Computed values

crystal, symmetry, system, method, remark, result, expt.
hexagonal Y2O2S, P-3m1, -, GW (G0W0@PBE), -, theoretical bandgap 4.8 eV, band gap 4.8 eV
PtPdGe2, P2_1/m, -, PET-OMat-S (machine-learned potential), -, enthalpy of formation -0.5 eV atom⁻¹, -
Zn7SSe6, Imm2, +2.4% uniaxial strain along [100], Stillinger-Weber (force field), -, total energy per atom referenced to zero strain 3.097 meV atom⁻¹; uniaxial stress σ (positive in tension) 1.903 GPa, -
SnSi3Ge4, Pmm2, -, PET-OMAD-S (machine-learned potential), -, enthalpy of formation 0.0 eV atom⁻¹, -
Ag6ZnSn, Pmm2, -2.4% biaxial strain in the (100) plane, PBEsol, -, V/N 17 A^3/atom, -
Sr2SI2, Ibam, -, MACE-MPA-0 (machine-learned potential), -, V/N 40 A^3/atom, -
WS2, -, "sheet, +1% biaxial strain in its plane", GFN1-xTB (tight binding), doubtful, mh* (harmonic average over directions) 0.967 m0, -
GaAlB3N5, R3m, -1.5% biaxial strain in the (11-20) plane, PBEsol, -, c-axis lattice parameter 34.05 angstrom; ρ 4.318 g/cc; mean distance to the closest neighbouring atom 1.607 angstrom; smallest first-neighbour distance of gallium 1.817 angstrom; distance from Ga to its farthest first-shell neighbor 1.868 angstrom; out-of-plane strain normal to (11-20) 0.865 %, -
PtWSe4, P2/m, at 4 GPa, optB88-vdW, -, DOS within ~0.2 eV of EF 0.563 states/eV per atom, -
Fe2CoNi, P4/mmm, -, LDA, -, DOS within ~0.2 eV of EF 1.188 states/eV per atom; spin polarisation of the electronic states near the Fermi level -72.39 %; maximum site-projected spin moment 2.897 Bohr magnetons, -
γ-Ni, -, -, PBE+rVV10L, -, Debye temperature ΘD from the average sound velocity 493.5 K, Debye temperature 390 K (295 K)
Cs2PbGeI6, P4/mmm, at 6 GPa, HSE06, -, theoretical bandgap 0.5 eV, -